When La2NiSi (lanthanum nickel silicide) (space group Amm2) is calculated with r²SCAN, the cell volume per atom is 24.2 Å³ per atom. We ran r²SCAN on the (110) surface plane of chalcopyrite copper indium diselenide and found that its ionization potential is 5.10 eV. Experimentally, CuInSe2 (I-42d) has an ionisation energy of 5.65 eV (single crystal, (011) face, photoelectron spectroscopy). When K2Sn(SeO4)2 (space group R-3m) is calculated with r²SCAN, the E_form is -1.27 eV per atom. When the Sc-Co-Zn compound Sc4CoZn3 (space group P4/mmm) is calculated with r²SCAN, the largest local moment is 1.43 μ_B, the μ_0M_s is 0.00 T, the Fermi-level spin polarization magnitude is 0.00 % and the energetic preference for ferromagnetism over the lowest-lying alternative ordering is -5 meV per magnetic atom. We ran r²SCAN on Zr3AgN (zirconium silver nitride) (space group Cmcm) and found that its E_form is -0.89 eV per atom. We ran the study of a defect (r2SCAN, against HSE06's band edges) on Fe on In's site in CuMg2InS4 (space group I-42m) and found that its ΔEf of the defect at midgap under optimal growth conditions for its formation is 0.48 eV. When the Mn-Co-Ga compound Mn2CoGa (space group Imm2) is calculated with r²SCAN (remark: the magnetic order is undecided), the net magnetization is 0.00 μB/atom. Measurements on Mn2CoGa (F-43m) find a net moment of 0.512 μB/atom (at 2 K, by magnetometry, on a single crystal). When CuGeAsSe (space group Pmn21) is calculated with HSE06, the cell volume per atom is 22.0 Å³ per atom. We ran r2SCAN+D4 on MoTeSe (space group P-3m1) and found that its E_form is -0.51 eV per atom. We ran r2SCAN+rVV10 on the (021) surface plane of Pb8Sn7TaTe16 (lead tin tantalum telluride) (space group Cm) and found that its surface formation energy is 0.34 J/m^2. When Hf_Sb in SbS2 (space group C2/m) is calculated with the study of a defect (r2SCAN+rVV10, against HSE06's band edges), the ΔEf of the defect at midgap under optimal growth conditions for its formation is 1.69 eV. When the (111) surface plane of L12 scandium trialuminide is calculated with LDA, the WF is 4.50 eV. When the (114) surface plane of Hf-Pt compound Hf2Pt3 (space group I4/mmm) is calculated with r2SCAN+rVV10, the WF is 4.07 eV. We ran PBEsol on Ti3Zn2O (space group P4132) and found that its calculated density is 6.28 g/cm³, its decomposition energy ΔEd (compound minus competing phases) is -12 meV per atom and its total DOS at the Fermi energy is 0.92 per eV per atom. We ran r²SCAN on the Hf-Ag-Sn-Bi compound Hf20Ag3Sn12Bi (space group P-31m) and found that its net magnetization is 0.00 μB/atom. When rutile TiO2 (space group P42/mnm) is calculated with r2SCANh, the E_form is -3.35 eV per atom. In the lab, it shows a formation enthalpy of -944 kJ/mol (rutile, 298 K).